Computed values

## Ti₄Pd₂₀AgAu₁₁In₄ (space group P2/m), pH: 1
a Pourbaix diagram (r2SCAN, with tabulated energies of ions and oxides) results
Pourbaix decomposition energy at pH 1 and 0.7 V: 0.67 eV atom⁻¹
fraction of non-O, non-H atoms dissolved or released as gas at pH 1 and 0.7 V: 22 %
Pilling–Bedworth ratio for the O-containing solids formed at pH 1 and 0.7 V: 0.0

## hafnium zirconium manganese silicide HfZr₃Mn₄Si₄ (space group Pm)
r²SCAN results
mean E_vac for a set of vacancies: 2.68 eV

## cesium titanium tantalum sulfide CsTiTa₂S₆ (space group P-62m)
r²SCAN results
remark: the magnetic order is undecided
net magnetic moment μ: 0.2 μB/atom

## As₂SeS₂ (100) (space group P2₁/c)
r2SCAN+rVV10 results
E_vac − E_VBM: 5.7 eV